Calculated properties

Mg2S3TeZn2 (space group No. 160) (in the Mg2Cd2S3Te lattice) was studied in DFT-HSE06, where its theoretical smallest direct gap equals 1.088 eV.
Al2BaO6Zr (space group No. 14) (at p = 10 GPa) was studied in DFT-r2SCAN, where its theoretical smallest direct gap equals 4.665 eV.
PbSnO3 (space group R-3) (at 10 GPa) was studied in SCAN0, where its theoretical smallest direct gap equals 4.737 eV. In the lab, PbSnO3 (Fd-3m) at ambient pressure shows a band gap of 2.8 eV (powder, UV-vis diffuse reflectance).
CdP2Rb2Sr (space group No. 115) was studied in r2SCAN+D4+SOC, where its theoretical smallest direct gap equals 1.201 eV.
AlGa4N6P (space group No. 146) was studied in DFT (LDA), where its theoretical smallest direct gap equals 1.748 eV.
Within DFT-HSE06, Ba5MgSTe5 (space group No. 8) is found to have a theoretical smallest direct gap of 2.572 eV.
Within DFT-HSE06, Pb7STe6 (space group No. 166) (at p = 8 GPa) is found to have a theoretical smallest direct gap of 0.686 eV.
AuBr6Ta (space group No. 148) was studied in DFT-HSE06, where its theoretical smallest direct gap equals 1.776 eV.